C40 TaSi₂
functional: WC
density of electronic states g(E) within roughly 0.2 eV on either side of the Fermi level: 0.368 states/eV per atom
total-energy difference E − E_P6422: 0.00 meV per atom

Be₅Sc (No. 191), (0001) in-plane biaxial strain of -1.5%
functional: r2SCAN
calculated energy gap: 0.00 eV

PtS₂ (No. 164)
functional: r2SCAN
remark: doubtful: so small a gap may close between the k-points
calculated energy gap: 0.08 eV
measured: band gap = 0.95 eV (layer-type structure)

BaPbZr₂O₆ (No. 123)
functional: PET-OMat-S+D3(BJ) (machine-learned potential)
Voigt–Reuss–Hill shear modulus: 85.18 GPa
polycrystalline Young's modulus (Hill): 216.6 GPa
elastic stiffness coefficient c11: 297.7 GPa
elastic stiffness coefficient c12: 89.99 GPa
elastic stiffness coefficient c13: 85.65 GPa
elastic stiffness coefficient c33: 304.1 GPa

MnFeNi2 (P4/mmm)
functional: MACE-MPA-0 (machine-learned potential)
average volume per atom: 11.6 Å3/atom

VPtS₂Se₂ (No. 164), (0001) in-plane biaxial strain of -0.8%
functional: PBE+D3(BJ)
magnetization M: 0.19 μB per atom

sphalerite (ZnS), (001) in-plane biaxial strain of +2.4%
functional: GLLB-SC
hole conductivity effective mass (directional harmonic mean): 0.409 m_0
measured: unstrained ZnS (zincblende, F-43m): hole mass = 0.59 m_e (300 K)

Ga4Al2P3Sb3 (P-4m2), -1.2% uniaxial strain along [110]
functional: GLLB-SC
CBM effective mass: 0.09 m_0

TaNbAsBi (Imm2)
functional: PBE
average volume per atom: 20.4 Å3/atom

Mn₃Ir₂Pt₃ (No. 72)
functional: PBE
ΔE_f: -0.23 eV/atom

TaVTe₈ (No. 89), (110) in-plane biaxial strain of +2.4%
functional: PBE
out-of-plane strain normal to (110): -0.930 %

CuInGeSe₄ (No. 82), (001) in-plane biaxial strain of -2%
functional: SevenNet-0+D3(BJ) (machine-learned potential)
average volume per atom: 24.4 Å3/atom

GeFe₂O₄ (No. 227), (110) in-plane biaxial strain of +1.2%
functional: PBEsol
average volume per atom: 10.5 Å3/atom
measured: unstrained GeFe2O4 (Fd-3m): volume = 10.63 Å³/atom (diffraction)

PdNiZnAg (No. 8)
functional: SevenNet-l3i5 (machine-learned potential)
average volume per atom: 14.7 Å3/atom

ordered GaSe₀.₅S₀.₅, two-dimensional (2D) nanosheet, ε_biax = -0.5% in plane
functional: LDA
strain energy per atom: 0.610 meV per atom
avg. in-plane σ_2D (tension > 0): -0.548 N/m

ZrCu₂Al (No. 225), using the ZrCu₂Cd cell parameters
functional: PBE
elastic stiffness coefficient c44: 46.62 GPa
polycrystalline Poisson's ratio ν (Hill average): 0.327
aggregate compressional wave velocity V_P: 4.706 km s⁻¹
isotropic aggregate V_S: 2.388 km s⁻¹
elastic Debye temperature θ_D: 313.0 K

C (No. 166), (0001) in-plane biaxial strain of -2%
functional: LDA
strain energy per atom: 29.72 meV per atom
direction-averaged in-plane stress σ_ip (positive for tension): -28.01 GPa

SiO2 (P6222), +0.75% biaxial strain in the (10-10) plane
functional: PBEsol
unit-cell edge length c: 5.604 angstrom
ρ_calc: 2.388 g/cm^3
mean nearest-neighbour distance: 1.619 angstrom
shortest bond length from O to its first coordination sphere: 1.618 angstrom
largest O–ligand distance in the first coordination shell: 1.621 angstrom
out-of-plane strain normal to (10-10): -0.791 %
measured: unstrained SiO2 (β-quartz, P6222): density = 2.533 g/cm³; unstrained SiO2 (β-quartz, P6422): a = 5, c = 5.46 Å

Mg₂HfGeO₆ (No. 146)
functional: PBE
CBM effective mass: 0.45 m_0

BaK₂S₂ (No. 164), using the BaAg₂S₂ cell parameters
functional: PBEsol
Voigt–Reuss–Hill shear modulus: 6.51 GPa
polycrystalline Young's modulus (Hill): 19.11 GPa
elastic stiffness coefficient c11: 104.6 GPa
elastic stiffness coefficient c12: 99.03 GPa
elastic stiffness coefficient c13: 101.1 GPa

CuMgSe₂ (No. 160), under uniaxial strain of -1% in the [0001] direction
functional: PBEsol
average volume per atom: 22.8 Å3/atom

TiNbCo₆ (No. 187)
functional: MACE-MPA-0 (machine-learned potential)
average volume per atom: 12.1 Å3/atom

VW (No. 65), (001) in-plane biaxial strain of +2%
functional: revPBE
average volume per atom: 15.3 Å3/atom

2H-Ge, (0001) in-plane biaxial strain of -0.75%
functional: PBE
remark: without LO-TO splitting
highest phonon wavenumber at q = 0 (without LO–TO splitting): 284 cm-1
measured: unstrained Ge (4-layer polytype, P63/mmc): highest zone-centre phonon = 299 cm⁻¹ (powder, Raman)

TaMoSe₄, two-dimensional (2D) nanosheet, in-plane uniaxial ε = +2%, ⊥ shortest lattice translation, other dimensions kept constant
functional: r2SCAN
density of electronic states g(E) within roughly 0.2 eV on either side of the Fermi level: 0.487 states/eV per atom
strain energy per atom: 4.081 meV per atom
uniaxial stress (tension positive): 2.047 N/m

RuIrCu4Al6 (P2/m)
functional: PBE
density of electronic states g(E) within roughly 0.4 eV on either side of the Fermi level: 0.364 states/eV per atom

ordered Sn₀.₅Si₀.₅O₂ (No. 150)
functional: rigid-ion Morse (force field)
lowest zone-center optical phonon frequency (negative if imaginary): -49.38 cm-1

LiCdC12 (P6/mmm)
functional: PET-OMAD-S (machine-learned potential)
average volume per atom: 12.5 Å3/atom

tetradymite-type Sb₂SeTe₂ (No. 166), (0001) in-plane biaxial strain of +1.6%
functional: PBE+D3(BJ)
remark: without LO-TO splitting
highest phonon wavenumber at q = 0 (without LO–TO splitting): 174 cm-1
measured: unstrained Sb2SeTe2 (rhombohedral tetradymite-type, R-3m): highest zone-centre phonon = 168 cm⁻¹ (300 K, polarised micro-Raman)

Sc₂Ge₂O₅ (No. 164)
functional: HSEsol
calculated energy gap: 1.67 eV

La₂CoHfO₆ (No. 225), using the La₂CoTiO₆ cell parameters
functional: PBE
calculated energy gap: 0.00 eV

ordered Hf₀.₅Zr₀.₅O₂ (No. 115), under uniaxial strain of +1.6% in the [001] direction
functional: GW (G0W0@PBEsol)
calculated direct gap E_g,dir: 6.084 eV